DFT results

Within GGA-PBEsol, AuCu2PS4 (space group No. 121) is found to have a heat of formation of -0.22 eV/atom.

Within rVV10, HgB2C8N8 (space group No. 164) is found to have a calculated electronic band gap of 4.47 eV.

Within r²SCAN, Sr4Mn4Sn3Ge (space group I4mm) (remark: not the ground state) is found to have a D(E) averaged from about 0.4 eV below to about 0.4 eV above EF of 0.417 states/eV per atom, a spin polarization near EF of -19.59 % and a highest spin magnetic moment among all atomic sites of 4.305 Bohr magnetons.

Experimentally, NaSi (C2/c) has a volume of 24.23 Å³/atom (293 K, diffraction). NaSi (space group P3m1) was studied in r2SCAN+D3(BJ), where its mean atomic volume equals 25.5 Å3/atom.

Na4AuIBrCl (space group No. 10) was studied in optB88-vdW, where its mean atomic volume equals 27.6 Å3/atom.

Within Stillinger-Weber (force field), Hg2Zn3S3Te2 (space group No. 160) is found to have an incompressibility of 83 GPa.

Within r2SCAN+rVV10, ZrSHCl (space group No. 160) is found to have a calculated electronic band gap of 2.44 eV.

RbAgS (space group No. 194) was studied in PBEsol+D3(BJ), where its calculated electronic band gap equals 0.62 eV.

Within r2SCAN+rVV10, MgTaN2 (space group No. 141) (remark: doubtful: it includes the strain energy of another functional's geometry) is found to have a heat of formation of -1.40 eV/atom.

Within GGA-PBEsol, ordered NaBr0.75Cl0.25 (space group No. 38) is found to have an electron effective mass m* of 0.43 m_e.

Within GGA-PBEsol, PdFeOTe (space group No. 129) (ε_[110] = -0.5%, uniaxial) is found to have a mean atomic volume of 15.5 Å3/atom.

ordered K0.4Li0.6I (space group No. 12) (applied [001]–[010] shear of +5.4%) was studied in GGA-PBEsol, where its E_strained − E_unstrained equals 2.237 meV per atom and its tangential stress equals 0.397 GPa.

In the lab, AlAs (F-43m) shows a volume of 22.67 Å³/atom (diffraction). Within PBEsol+D3(BJ), SC16 AlAs is found to have a mean atomic volume of 20.3 Å3/atom.

Rb2Li2Cd2Se3S (space group No. 5) was studied in DFT-LDA (remark: doubtful: it includes the strain energy of another functional's geometry), where its enthalpy of mixing ΔH_mix from the I-4m2 end members RbLiCdS2 and RbLiCdSe2 equals 2.628 meV per atom.

Within PET-OMat-S (machine-learned potential), chalcopyrite CuAlSe2 (space group No. 122) ([110] axis strained by +2.25%, remaining dimensions unchanged) (remark: without LO-TO splitting) is found to have a maximum zone-center phonon frequency (no LO-TO splitting) of 340 1/cm.

Sc2ZrN3 (space group Immm) (-1.5% uniaxial strain along [010], other dimensions held) was studied in HSE, where its D(E) averaged from about 0.2 eV below to about 0.2 eV above EF equals 0.155 states/eV per atom, its E_strained − E_unstrained equals 4.180 meV per atom and its σ (uniaxial, tension positive) equals -8.017 GPa.

Within GGA-PBEsol, CaMn2P2 (space group No. 164) (ε_[0001] = -1.5%, uniaxial) is found to have a calculated electronic band gap of 0.00 eV.

TiIrCu (space group No. 63) (at 5 GPa) was studied in HSEsol, where its D(E) averaged from about 0.2 eV below to about 0.2 eV above EF equals 0.179 states/eV per atom.

When Mo2N (I41/amd) at ambient pressure is measured, the volume is 11.76 Å³/atom (diffraction). Within r²SCAN, Mo2N (space group No. 166) (at 2 GPa) is found to have a mean atomic volume of 11.9 Å3/atom.

Within GGA-PBEsol, InGaAlSb3 (space group No. 9) is found to have an incompressibility of 49 GPa.

Ta3In (space group No. 123) was studied in PET-MAD-S 1.6 (machine-learned potential), where its incompressibility equals 143 GPa.

Within GGA-PBEsol, ordered Mg0.75Zn0.25O (space group No. 44) (remark: doubtful: two programs disagree under PBEsol) is found to have a Tr(κL)/3 at room temperature of 23.87 W m⁻¹ K⁻¹ and a Tr(κL)/3 at room temperature with zero isotopic mass variance of 24.63 W m⁻¹ K⁻¹.

ZrFeRhGa (space group No. 216) (at 3 GPa) was studied in SCAN, where its mean atomic volume equals 14.3 Å3/atom.

Ir4P4TeSe3 (space group No. 146) was studied in GGA-PBEsol, where its incompressibility equals 188 GPa.

AlBNP (space group No. 156) (biaxially strained by +1.5% in the (0001) plane) was studied in PBEsol on HSE06 bands with spin–orbit coupling, where its isotropic average of the electron mobility at room temperature equals 802.2 cm²/Vs, its electron mobility μn (avg. in strained plane, T = 300 K) equals 740.3 cm²/Vs, its cross-plane electron mobility (normal to the strained plane, 300 K) equals 925.9 cm²/Vs, its one-third of the trace of the hole mobility tensor at room temperature equals 171.8 cm²/Vs, its μp (∥ strained plane, avg., 300 K) equals 233.8 cm²/Vs and its hole drift mobility perpendicular to the plane of strain (T = 300 K) equals 47.80 cm²/Vs.

Within GGA-PBEsol, CuCNS (space group No. 186) is found to have a ⟨ε∞⟩ of 4.985, a n_avg (long-wavelength limit, mean over directions) of 2.233 and a refractive index difference ne − no of 0.591.

MgHfNiZn (space group No. 216) was studied in GGA-PBEsol, where its D(E) averaged from about 0.2 eV below to about 0.2 eV above EF equals 0.541 states/eV per atom, its mean Fermi speed equals 3.975 10⁵ m/s, its shear modulus (VRH average) equals 53.99 GPa, its VRH Young's modulus equals 140.3 GPa, its second-order elastic constant C11 equals 160.4 GPa and its second-order elastic constant C12 equals 94.94 GPa.

Cs5AuSOSe (space group No. 99) was studied in HLE16, where its electron effective mass m* equals 0.58 m_e.

Within rVV10, Ca3Tl3SeS2Cl3 (space group No. 8) (ε_[100] = +2%, uniaxial) is found to have a mean atomic volume of 28.8 Å3/atom.

Within HSE, AlGa3GeO8 (space group No. 8) is found to have a calculated electronic band gap of 4.60 eV.

Within HSE12, Cs2CdGeCl6 (space group Fm-3m) is found to have a calculated lowest direct bandgap of 3.853 eV and a reciprocal of the direction-averaged inverse hole effective mass of 0.594 m_e.

Within GGA-PBEsol, Mg2SnZn2Te5 (space group No. 44) is found to have a mean atomic volume of 33.0 Å3/atom.